First-principles data

1. ZrSnS4 (space group P2/m), at 0.5 GPa: HSE06 computed VBM–CBM gap 0.41 eV
2. ZrPCl (space group P3m1, No. 156), (0001) plane strained biaxially by +2.4%: GW (G0W0 from PBE) computed VBM–CBM gap 2.54 eV
3. Ta2Al3C4 (space group P63/mmc, No. 194), -1% [1-100] uniaxial strain: PBEsol computed VBM–CBM gap 0.00 eV
4. CoNiSi4 (space group R-3m), +1.5% uniaxial strain along [0001]: PW91 computed VBM–CBM gap 0.00 eV
5. WSTe (space group R3m, No. 160): LDA (VWN) computed VBM–CBM gap 0.48 eV
6. VTi3Si4 (space group Pmmm, No. 47), (001) plane strained biaxially by -0.5%: PBE computed VBM–CBM gap 0.00 eV
7. tungsten diphosphide (space group Cmc21, No. 36), biaxially strained by +2.4% in the (001) plane, cell otherwise fixed: PBE computed VBM–CBM gap 0.00 eV [experimental value: unstrained WP2 (Cmc21): band gap 0 eV (a metal, no gap)]
8. LaMoP3 (space group Ama2): HSE06 computed VBM–CBM gap 0.00 eV
9. GdCl3 (space group P63/m), +1% uniaxial strain along [0001]: LDA computed VBM–CBM gap 1.99 eV
10. barium chloride (space group Pnma, No. 62): GLLB-SC computed VBM–CBM gap 8.66 eV
11. indium(I) bromide (space group Cmcm, No. 63), pressure: 3 GPa: PBE computed VBM–CBM gap 0.47 eV [experimental value: InBr (Cmcm): band gap 2.13 eV (an indirect exciton gap, at 2 K, by wavelength-modulated absorption, on a single crystal)]
12. marcasite ruthenium diphosphide, (100) plane strained biaxially by +3%: HSE06@PBE computed VBM–CBM gap 0.99 eV [experimental value: unstrained RuP2 (Pnnm): optical gap 1.0 eV (298 K, approximate, sintered sample, diffuse reflectance)]
13. PdPt2NiSi4 (space group Pm, No. 6), under +3% shear between [001] and [100]: PBEsol computed VBM–CBM gap 0.00 eV
14. ReMoS2Te2 (space group P3m1, No. 156), (0001) plane strained biaxially by -1%: LDA computed VBM–CBM gap 0.00 eV
15. tetragonal rutile tin dioxide, +2% [100] uniaxial strain: PBEsol computed VBM–CBM gap 0.87 eV [experimental value: unstrained SnO2 (rutile, P42/mnm): band gap 3.62 eV (298 K)]
16. B2 MgAu (space group Pm-3m, No. 221), (111) plane strained biaxially by -1.5%: revPBE+D3(BJ) computed VBM–CBM gap 0.00 eV